Simulation summary

[DFT (PBEsol)] MgFeCl6 (#148), spins alternating (10-10) planes: DOS within ~0.4 eV of EF = 0.506 states/eV per atom, maximum spin magnetic moment on a single atom = 1.650 μB, ΔE relative to the FM-initialized calculation = 15.34 meV per Fe atom
[r2SCAN meta-GGA] LaAg4Al3 (#166): heat of formation = -0.19 eV atom⁻¹
[r2SCAN meta-GGA] BAl3Sb2As2 (Cmm2): ρ_calc = 4.310 g cm⁻³, mean nearest-neighbour (NN) spacing = 2.345 Å, lattice constant a = 8.047 Å, cell parameter along the b axis = 8.117 Å, unit-cell edge length c = 5.724 Å, average Sb-site bond length (first coordination sphere) = 2.337 Å
[SCAN+rVV10] LuTaN2 (#194): DOS within ~0.2 eV of EF = 0.014 states/eV per atom
[r2SCAN+D3(BJ)] InAl3Te4 (#186): lowest photon energy hν with α ≥ 10 μm⁻¹ = 2.749 eV, spectral reflectance at 589 nm = 27.86 %, real refractive index (589 nm) = 3.235, imaginary refractive index (589 nm) = 0.034, real refractive index (193 nm) = 1.149, imaginary refractive index (193 nm) = 2.457
[DFT-LDA] NiSiP2 (#115), +1% biaxial strain in the (001) plane: volume = 16.3 Å³/atom
[HSE06+D3] SiCl3 (#148), +1.5% shear strain between [1-100] and [11-20]: theoretical electronic band gap = 6.40 eV
[HSE06+D3] S (#15), +4.5% shear strain between [010] and [001]: mean nearest-neighbour (NN) spacing = 1.970 Å, shortest S–neighbor distance in the first coordination shell = 1.970 Å, first-shell S bond distance (max.) = 2.143 Å
[PET-OMat-S (machine-learned potential)] AgAu3In (P-1): volume = 20.0 Å³/atom
[r2SCAN meta-GGA] Pt4Mn5 (#139), on the lattice of Pt4Ni5: theoretical electronic band gap = 0.00 eV
[PET-MAD-S 1.6 (machine-learned potential)] Cs2ScAlF4Cl4 (#139): heat of formation = -3.04 eV atom⁻¹
[RPA@r2SCAN] Sc2TaNbN4O2 (Pm): heat of formation = -1.88 eV atom⁻¹
[MVS] Mn2CuPb (#216): DOS within ~0.2 eV of EF = 0.392 states/eV per atom, average Fermi velocity = 4.793 10⁵ m/s, spin polarization near the Fermi level = 29.30 %, maximum spin magnetic moment on a single atom = 3.967 μB
[PET-OMat-S (machine-learned potential)] CaZnBiSb (#139), on the lattice of SrZnBiSb: elastic tensor component C44 = 6.41 GPa, Poisson's ratio νH in the Hill approximation = 0.305, longitudinal sound speed in the polycrystalline material = 2.159 km/s, shear sound speed (polycrystalline) = 1.144 km/s, Debye temperature ΘD from the average sound velocity = 123.6 K
[r2SCAN meta-GGA] rutile TiO2: heat of formation = -3.32 eV atom⁻¹; vs lab value: formation enthalpy = -225 kcal/mol (rutile, 298 K)
[HSE06+D3(BJ)] NbWZr2S8 (#156): DOS within ~0.4 eV of EF = 0.224 states/eV per atom
[MACE-MPA-0 (machine-learned potential)] Ge2N2O (#44): volume = 14.1 Å³/atom; vs lab value: Ge2N2O (Cmc21): volume = 13.68 Å³/atom (diffraction)
[MACE-MPA-0 (machine-learned potential)] RbMg4PAs2 (#123), on the lattice of CsMg4PAs2: bulk modulus = 15 GPa
[DFT (PBEsol)] BaPbTiNbO6 (#139), at 1.5 GPa: volume = 12.7 Å³/atom
[AM05] FePt2Pd6 (#12): DOS within ~0.2 eV of EF = 1.112 states/eV per atom, spin polarization near the Fermi level = -9.02 %, maximum spin magnetic moment on a single atom = 3.261 μB
[HSE06 hybrid DFT] BaCaHf2O6 (#225): ρ_calc = 7.422 g cm⁻³, mean nearest-neighbour (NN) spacing = 2.237 Å, lattice constant a = 8.263 Å, mean bond length between the Ca site and its 12 nearest neighbours = 2.921 Å
[optB88-vdW] chalcopyrite ZnSiP2 (I-42d): theoretical Eg^dir = 1.439 eV; vs lab value: smallest direct gap = 3.03 eV (80 K, thermoreflection)
[rev-vdW-DF2] Zr2PtS6 (#162), +2% biaxial strain in the (0001) plane, other dimensions held: theoretical electronic band gap = 1.13 eV
[optB88-vdW] TiNbGe2Si2 (#5), -0.8% uniaxial strain along [010]: volume = 15.7 Å³/atom
[HSE06 hybrid DFT] Ge6SnSi3C6 (Pm): shortest Si–neighbor distance in the first coordination shell = 1.900 Å, first-shell Si bond distance (max.) = 2.012 Å
[SevenNet-0 (machine-learned potential)] FeCo2Ga3 (P4/mmm) (remark: without LO-TO splitting): highest optical phonon frequency at Γ = 222 cm^-1
[optPBE-vdW] Rb2SCl4Br2 (#139): directionally averaged hole effective mass (harmonic mean) = 1.735 mₑ
[PBE0] Cs2RbKCd4Sb4 (#12), at 6 GPa (remark: doubtful: the cell's symmetry or starting geometry may have kept it from a lower structure): theoretical electronic band gap = 0.82 eV
[r2SCAN meta-GGA] FePd2Co2Pt4 (#8), on the lattice of FeCu2Co2Pt4: DOS within ~0.2 eV of EF = 0.618 states/eV per atom, spin polarization near the Fermi level = -32.44 %, maximum spin magnetic moment on a single atom = 3.304 μB
[SG4] AuAl8 (#139): DOS within ~0.2 eV of EF = 0.333 states/eV per atom
[DFT (PBEsol)] InGa6P7 (#119), +2% biaxial strain in the (110) plane, other dimensions held: directionally averaged hole effective mass (harmonic mean) = 0.187 mₑ, E_strain = 8.736 meV atom⁻¹, mean in-plane stress (negative in compression) = 3.409 GPa
[HISS] Zr3NbFe2 (#123), on the lattice of Ti3NbFe2: DOS within ~0.2 eV of EF = 0.338 states/eV per atom